Calculated properties

| crystal | space group | system | functional | remark | magnetic moment [Bohr magnetons per atom] | experiment |
|---|---|---|---|---|---|---|
| orthorhombic Co2 Fe1 Mn1 | #44 | (010)-oriented surface, 8.0 Å thick | PBEsol | - | 2.3 | - |
| monoclinic Al2 F10 Fe1 Mn1 | #12 | - | PBEsol | - | 0.6 | - |
| CdI2-type iron(II) bromide | - | - | PBE | - | 1.3 | saturation moment per atom 1.416 μB (in a saturating field, 4.2 K, magnetization above the metamagnetic transition at 3.15 T) |
| monoclinic Ni1 Pt5 Si8 V2 | #6 | - | r2SCAN | - | 0.2 | - |
| tetragonal FeTe | P4/nmm | sheet, 2 layers | rev-vdW-DF2 | - | 1.0 | - |
| orthorhombic Co1 Fe2 | #69 | (010)-oriented surface, 10.1 Å thick | PW91 | - | 2.3 | - |
| LaMnSi2 | Cmcm | - | RPBE | - | 0.5 | saturation moment per atom 0.45 μB (powder, 4.2 K, magnetisation extrapolated to infinite field) |
| monoclinic Al1 As1 Mn2 | #4 | (100)-oriented surface, 4.7 Å thick | PBE | - | 1.5 | - |
| L10 PtFe | P4/mmm | (110) surface, 3.8 Å film | PBEsol | - | 1.8 | - |
| Ni | Fm-3m | (001) surface, 6.9 Å film | PBE | - | 0.7 | - |
| hexagonal B4 Fe1 Mg1 | #191 | - | PBEsol | - | 0.4 | - |
| tetragonal Al1 Co2 Ta1 | #123 | - | PBE | - | 0.4 | Al1 Co2 Ta1 (L2_1, Fm-3m): saturation moment per atom 0.375 μB |
| tetragonal Ag1 Co1 Cu2 | #123 | - | PBE | - | 0.4 | - |
| orthorhombic MnP | Pnma | (100) surface, 7.8 Å film | PBE | - | 1.0 | - |
| cubic Mn$_{3}$Ga | #225 | - | r2SCAN | not the ground state | 1.5 | Mn3Ga (cubic D0_3, Fm-3m): saturation moment per atom 0.133 μB (film, 300 K, on V-buffered MgO, possible atomic disorder) |
| orthorhombic Co1 Mn1 P1 | #62 | (010)-oriented surface, 3.4 Å thick | PBEsol | - | 1.1 | - |
| rhombohedral ordered MnSe$_{0.5}$Te$_{0.5}$ | #160 | (11$\bar{2}$0)-oriented surface, 4.2 Å thick | PBEsol | not the ground state | 2.5 | - |
| tetragonal Co4 Fe5 Ni1 | #123 | (110)-oriented surface, 5.9 Å thick | WC | - | 2.2 | - |
| rhombohedral Co2 Fe2 Ni2 Pd1 Pt1 | #160 | - | r2SCAN+rVV10 | - | 1.5 | - |
| rock-salt manganese(II) oxide | #225 | (001)-oriented surface, 4.3 Å thick | vdW-DF-C09 | not the ground state | 2.4 | - |
| Cu4 Ni1 | - | (001) slab, roughly 11 Å in thickness, a {311} face of the cubic parent, outermost copper substituted with iron | PBE | - | 0.7 | - |
| monoclinic CrBr$_{2}$ (chromium(II) bromide) | #12 | two-dimensional crystal, 4L | PBE+D3(BJ) | not the ground state | 1.3 | - |
| Fe1 V1 | - | (110) slab, ≈10 Å thick, V → Co substitution at the outermost V sites | PBEsol | doubtful | 1.0 | - |
| L12 Fe$_{3}$Ni | - | (111)-oriented surface, 6.0 Å thick | vdW-DF | - | 2.2 | - |